DFT results

PBE0@PBE gives the (100) surface of β-Ga2O3 (space group C2/m) (11.9 Å film) a theoretical smallest valence-to-conduction band gap at the same k-point of 4.728 eV. In experiments on bulk Ga2O3 (β, C2/m), the smallest direct gap is 4.9 eV (ARPES).
RPBE gives the (11-20) surface of L11 NiCu (space group R-3m) (4.9 Å film) (remark: doubtful) a total magnetic moment per atom of 0.22 μB/atom.
r2SCAN+D3(BJ) gives neutral Te on the Sb site in tellurantimony (antimony(III) telluride) (35 atoms per supercell) a mean radial shift ⟨Δr⟩ of the defect's first neighbours (negative if inward) of 0.023 Å and a maximum host-atom displacement of 0.030 Å.
SevenNet-0 (machine-learned potential) gives a neutral lattice vacancy in α-tin (space group Fd-3m) (32 atoms per supercell, pure elements as reference) a formation energy of 0.90 eV. In experiments on Sn (I41/amd), the vacancy formation energy is 0.54 eV (by Doppler broadening of positron annihilation).
HSE06@PBE gives beta-lithium aluminium hydride a theoretical largest gap near E_F of 4.902 eV and a theoretical highest occupied to lowest unoccupied eigenvalue gap of 4.902 eV.
r2SCAN+rVV10 gives a 2D slab of 2H-tantalum disulfide (space group P6_3/mmc) (layer count 1) a density of states N(E) averaged over approximately E_F ± 0.2 eV of 0.755 states/eV per atom.
PBEsol gives a N-on-O substitution (5-fold site) in YBaCuFeO5 (space group P4mm) (x_N = 20%) a density of states N(E) averaged over approximately E_F ± 0.4 eV of 0.304 states/eV per atom, a spin polarization near the Fermi level of 15.52 %, a net spin magnetization integrated over the cell of 3.142 Bohr magnetons and a maximum local spin moment of 2.155 Bohr magnetons.
LDA predicts that a neutral vacancy on the Ti sublattice (next to 8 Al, 2 Ta and 2 Ti) in TiTaAl2 (space group C2/m) (36 atoms per supercell) has a density of states N(E) averaged over approximately E_F ± 0.4 eV of 0.638 states/eV per atom.
SevenNet-0 (machine-learned potential) gives a neutral O vacancy (site 4 of 6) in HfZr3O8 (space group Amm2) (24-atom cell, from the pure elements) a formation energy of 6.05 eV.
r2SCAN predicts that the (101) surface of InTe (space group I4/mcm) (5.4 Å film) has a theoretical bandgap energy of 0.75 eV. Experiment gives bulk InTe (I4/mcm) a band gap of 0.22 eV (polycrystal, optical absorption).
PBE+D3(BJ) gives a 2D slab of tetragonal iron(II) telluride (layer count 2) an average nearest-neighbor distance of 2.553 Å, a thickness between the outermost atoms of 10.09 Å and an avg. interlayer spacing of 6.379 Å.
PBE gives GeSc2Se4 (space group I-4m2) a volume per atom of 23.8 Å^3/atom.
r2SCAN predicts that the (010) facet of tantala (Ta2O5) (space group Pmmn) (13.0 Å thick) (remark: doubtful: the cell's symmetry or starting geometry may have kept it from a lower structure) has a conduction band minimum below the vacuum level of 4.50 eV. As measured, Ta2O5 (phase not stated) has an electron affinity of 3.3 eV.
r2SCAN gives the (100) surface of tetragonal LaOCl (space group P4/nmm) (8.3 Å film) a conduction band minimum below the vacuum level of 1.28 eV.
HSE06@PBE gives Ga3AlN4(11-20) (space group P3m1) (4.7 Å thick) a conduction band minimum below the vacuum level of 3.70 eV.
PBEsol predicts that Sn substituting for Si (site 2 of 2) in GeSi3O8 (space group C2) (1 in 6) has an a of 7.166 Å, a b lattice parameter of 7.136 Å, a c of 7.093 Å, an average distance from the dopant site to its 4 nearest neighbors of 1.925 Å and a volume change per atom of 3.711 %.
PBEsol gives the (0001) surface of β-Si3N4 (space group P63/m) (5.8 Å film) a surface energy of 2.79 J/m^2. As measured, Si3N4 (phase not stated) has a mean surface energy of 1.8 J/m² (powder, clean, not oxidised).
PET-OMat-S (machine-learned potential) gives a neutral Sb interstitial in GaAl3Sb2As2 (space group Amm2) (32-atom cell, from the pure elements) a formation energy of 3.04 eV.
r2SCAN predicts that a La-on-Pa substitution in Pa3Sb4 (space group I-43d) (on 1 of 12 sublattice sites) has an a of 9.185 Å, an average distance from the dopant site to its 8 nearest neighbors of 3.254 Å and a volume change per atom of 1.336 %.
PBE gives a (110)-cut slab of vanadium monoboride (VB) (approx. thickness 8 Å, Ta instead of the outermost V) an average nearest-neighbor distance of 2.139 Å, a thickness between the outermost atoms of 6.302 Å and a substituent–host nearest-neighbor distance in the film of 2.143 Å.
PBEsol predicts that a neutral vacancy on the Si sublattice (site 1 of 7) in Si7C (space group C2/m) (32 atoms per supercell) has a mean radial shift ⟨Δr⟩ of the defect's first neighbours (negative if inward) of 0.076 Å and a maximum host-atom displacement of 0.583 Å.
HSE06@PBE gives Pb2SSe(110) (space group P4/mmm) (6.1 Å thick) a conduction band minimum below the vacuum level of 2.84 eV.
r2SCAN predicts that a vanadium-on-Ta substitution in a sheet of tantalum diselenide (TaSe2) (on 1 of 12 sublattice sites) has a density of states N(E) averaged over approximately E_F ± 0.4 eV of 0.436 states/eV per atom, a spin polarization near the Fermi level of -1.51 %, a net spin magnetization integrated over the cell of 2.879 Bohr magnetons and a maximum local spin moment of 2.047 Bohr magnetons.
PBE predicts that a S-on-Ge substitution in SiGe (space group Imm2) (on 1 of 16 sublattice sites) (remark: doubtful: it includes the strain energy of another functional's geometry) has a ΔE_sub of 0.73 eV.
PET-OMAD-S+D3(BJ) (machine-learned potential) gives Cd2MgZnTe4 (space group P-42m) a volume per atom of 31.2 Å^3/atom.
PBEsol gives cadmium metastannate (CdSnO3) (space group C2/m) a theoretical bandgap energy of 0.79 eV. Experiment gives CdSnO3 (Pnma) a band gap of 3.0 eV (powder).
PBE gives a neutral vacancy on the Cl sublattice (12-fold site) in orthorhombic barium chloride (space group Pnma) (Ba-rich environment, 24 atoms per supercell) a formation energy of 0.36 eV.
PET-MAD-S 1.6 (machine-learned potential) predicts that neutral Sb on the Sn site in CdSnSb2 (space group P3m1) (36 atoms per supercell, pure elements as reference) has a formation energy of 0.71 eV.
PBEsol predicts that a S-on-C substitution (site 2 of 2) in ε-Fe2N-type ditungsten carbide (on 1 of 9 sublattice sites) has a density of states N(E) averaged over approximately E_F ± 0.4 eV of 0.580 states/eV per atom.
r2SCAN+D3(BJ) predicts that NaAg3Sb4Se7S (space group R3m) (remark: doubtful: so small a gap may close between the k-points) has a theoretical bandgap energy of 0.07 eV.
PBE predicts that a (001)-cut slab of potassium iodide (KI) (thickness ≈ 11 Å) has a theoretical smallest valence-to-conduction band gap at the same k-point of 3.911 eV.
LDA gives zinc-blende cadmium oxide(110) (5.4 Å thick) (remark: doubtful: it includes the strain energy of another functional's geometry) a surface energy of 1.14 J/m^2. Experiment gives CdO (Fm-3m) a mean surface energy of 0.5 J/m² (rough surface enthalpy from heat of dissolution of powder, heat of solution calorimetry).